CdMnSeTe (space group I-4m2)
functional: MACE-MPA-0 (machine-learned potential)
remark: not the ground state; without LO-TO splitting
highest Γ-point phonon frequency: 190 cm^-1

TaSi3C3Sn (space group P3m1)
functional: PET-OMAD-S (machine-learned potential)
remark: without LO-TO splitting
highest Γ-point phonon frequency: 879 cm^-1

I2NbP2Sc (space group Pm)
functional: PET-OMAD-S+D3(BJ) (machine-learned potential)
remark: without LO-TO splitting
highest Γ-point phonon frequency: 395 cm^-1

ordered Mg0.5Zn0.5O (space group P3m1), +0.5% biaxial strain in the (0001) plane
functional: rigid-ion Morse (force field)
remark: without LO-TO splitting
highest Γ-point phonon frequency: 633 cm^-1

cuprite (dicopper oxide), -1.5% uniaxial strain along [111]
functional: PBEsol
remark: without LO-TO splitting
highest Γ-point phonon frequency: 662 cm^-1
experiment: unstrained Cu2O (cuprite, Pn-3m): highest zone-centre phonon 605 cm⁻¹ (single crystal, infrared reflectance with Kramers-Kronig transformation)

TaVSe5 (space group Pm)
functional: MACE-MPA-0 (machine-learned potential)
remark: without LO-TO splitting
highest Γ-point phonon frequency: 256 cm^-1

CdPb4SnTe6 (space group P-3m1)
functional: MACE-MPA-0 (machine-learned potential)
remark: without LO-TO splitting
highest Γ-point phonon frequency: 137 cm^-1

AuLi (space group P63/mmc)
functional: PBEsol
remark: without LO-TO splitting
highest Γ-point phonon frequency: 351 cm^-1